Task: estimate the r2SCANh result for orthorhombic Bi2WO6 (Pca2_1).
Answer: calculated least direct gap 3.32 eV

Task: estimate the r2SCAN+rVV10, Reuss's bound, as under hydrostatic pressure result for BaMnF4 (Cmc2_1).
Answer: bulk modulus 53 GPa

Experimentally, Na2Ta4O11 (R-3c) has a smallest direct gap of 4.5 eV (powder, UV-vis diffuse reflectance).
Q: What does PBE0 give for Na2Ta4O11 (R-3c)?
A: The calculated least direct gap is 5.96 eV.

Q: What does r2SCAN+rVV10 give for CaCuP2O7 (P2_1/c)?
A: The calculated band gap is 1.56 eV.

When Na (Im-3m) is measured, the C44 is 4.3 GPa (bcc, single crystal).
Q: What does PBE+D3 give for bcc Na?
A: The elastic constant C33 is 10.2 GPa, the elastic constant C44 is 7.2 GPa and the elastic constant C66 is 7.2 GPa.

In the lab, RbH (Fm-3m) shows a formation enthalpy of -52.3 kJ/mol (powder, tabulated standard enthalpy of formation).
Q: What does vdW-DF-cx give for rock-salt RbH?
A: The formation energy is -0.24 eV per atom.

In the lab, Y2Ti2O7 (Fd-3m) shows a formation enthalpy of -3874 kJ/mol (298 K).
Q: What does SCAN give for pyrochlore Y2Ti2O7 (Fd-3m)?
A: The formation energy is -3.69 eV per atom.

Experimentally, SiC (F-43m) has a shear modulus of 168.3 GPa (β, cubic), a Young's modulus of 450 GPa (polycrystal, CVD, average of commercial grades), a Poisson's ratio of 0.17 (3C, 298 K, isotropic aggregate average from single-crystal elastic constants), a C11 of 390 GPa (cubic) and a C12 of 146 GPa (β (zincblende)).
Q: What does r2SCANh give for 3C-SiC (F-43m)?
A: The isotropic shear modulus is 207 GPa, the isotropic Young's modulus is 479 GPa, the isotropic Poisson's ratio is 0.157, the elastic constant C11 is 422 GPa, the elastic constant C12 is 138 GPa and the elastic constant C13 is 138 GPa.

Task: estimate the r2SCANh result for tetragonal Na3SbS4 (P-421c).
Answer: highest phonon at Γ with LO-TO splitting 411 cm⁻¹

Task: estimate the LAK result for CaAlSiN3 (Cc).
Answer: volume 11.8 Å³ per atom

Measurements on Tl4PbTe3 (I4/mcm) find a band gap of 0.19 eV (tetragonal, single crystal, ellipsometry / UV-vis diffuse reflectance).
Task: estimate the G0W0 and the Wannier-Mott model, for the lowest exciton, which may be dark or indirect result for Tl4PbTe3 (I4/mcm) (geometry from r2SCAN plus rVV10 nonlocal correlation) (remark: with the binding by the Wannier–Mott model).
Answer: calculated optical gap 0.62 eV

In the lab, TlInSe2 (I4/mcm) shows a volume of 27.90 Å³/atom (diffraction).
Task: estimate the B3LYP result for tetragonal TlInSe2 (I4/mcm).
Answer: volume 31.9 Å³ per atom

Task: estimate the HSE06+D3 result for PtTe (R-3m).
Answer: formation energy -0.42 eV per atom

In experiments on Ho (P63/mmc), a = 3.58, c = 5.62 Å (hcp, 298 K).
Task: estimate the r2SCAN+D4 result for hcp Ho.
Answer: lattice constant a 3.567 Å and lattice constant c 5.704 Å

Task: estimate the QSGW result for vacancy-ordered double perovskite Cs2TeBr6 (geometry from r2SCAN plus rVV10 nonlocal correlation).
Answer: calculated least direct gap 4.26 eV

Task: estimate the revPBE result for BaV2O6·H2O (P2_12_12_1) (remark: it relaxed far from the starting structure).
Answer: volume 15.8 Å³ per atom

Q: What does r2SCAN+D4 give for Co2SiO4 (Pnma)?
A: The net magnetic moment is 0.21 μB per atom.

When SrSe (Fm-3m) is measured, the formation enthalpy is -385.8 kJ/mol (298 K).
Task: estimate the vdW-DF2 result for rock-salt SrSe.
Answer: formation energy -2.22 eV per atom

Experimentally, CuZn (Pm-3m) has a shear modulus of 36.9 GPa (298 K, Hill average of single-crystal elastic constants, ultrasonic), a Poisson's ratio of 0.356 (298 K, adiabatic, Hill average of single-crystal elastic constants, ultrasonic), a C11 of 127.9 GPa (beta-brass, single crystal, 298 K, ultrasonic pulsing) and a C12 of 109.7 GPa (298 K, adiabatic). Experimentally, CuZn (bcc) has a Young's modulus of 98.067 GPa (polycrystal).
Q: What does AM05 give for beta-brass (CuZn)?
A: The isotropic shear modulus is 38.8 GPa, the isotropic Young's modulus is 106 GPa, the isotropic Poisson's ratio is 0.370, the elastic constant C11 is 145 GPa, the elastic constant C12 is 132 GPa and the elastic constant C13 is 132 GPa.

Task: estimate the r2SCAN+D3 result for Cr5B3 (I4/mcm).
Answer: spin moment of Cr 0.00 μB

Experimentally, As (R-3m) has a bulk modulus of 59 GPa.
Task: estimate the r2SCAN, Reuss's bound, as under hydrostatic pressure result for gray As (R-3m) (remark: it relaxed far from the starting structure).
Answer: bulk modulus 7 GPa

Task: estimate the RPBE result for RbFeMo2O8 (P-3m1) (remark: the highest of several in any direction).
Answer: LO phonon at Γ 918 cm⁻¹

As measured, GdScO3 (Pnma) has a = 5.742, b = 7.926, c = 5.482 Å (diffraction, on the paper's own axes).
Task: estimate the HSE06 result for GdScO3 (Pnma).
Answer: lattice constant a 5.738 Å, lattice constant b 7.953 Å and lattice constant c 5.477 Å

Task: estimate the optB86b-vdW result for UO2 (Fm-3m).
Answer: net magnetic moment 0.67 μB per atom

As measured, Hf (P63/mmc) has a = 3.195, c = 5.051 Å (α, hcp).
Q: What does SCAN give for alpha-Hf?
A: The lattice constant a is 3.158 Å and the lattice constant c is 4.979 Å.

Measurements on Cu3SbSe4 (I-42m) find a = 5.654 Å.
Q: What does HSE06 give for permingeatite (Cu3SbSe4)?
A: The lattice constant a is 5.689 Å and the lattice constant c is 11.341 Å.

As measured, Cr (Im-3m) has a C44 of 101 GPa (cubic, single crystal, 298 K, adiabatic).
Task: estimate the BEEF-vdW result for bcc Cr.
Answer: elastic constant C33 392 GPa, elastic constant C44 97.9 GPa and elastic constant C66 97.9 GPa

Experimentally, BeH2 (phase not stated) has a formation enthalpy of -19 kJ/mol (298 K).
Q: What does r2SCAN+D4 give for α-BeH2 (Ibam)?
A: The formation energy is -0.11 eV per atom.

Experiment gives Cs2TlAgBr6 (Fm-3m) a = 11.08 Å.
Q: What does PBEsol give for double perovskite Cs2TlAgBr6?
A: The lattice constant a is 11.005 Å.

Q: What does r2SCAN+U give for PdCrO2 delafossite?
A: The formation energy is -1.67 eV per atom.

Q: What does HSEsol give for LuCo3 (R-3m)?
A: The formation energy is -0.10 eV per atom.

Experimentally, PtGe (Pnma) has a volume of 16.08 Å³/atom (diffraction).
Q: What does HSE06 give for MnP-type PtGe (Pnma)?
A: The volume is 16.3 Å³ per atom.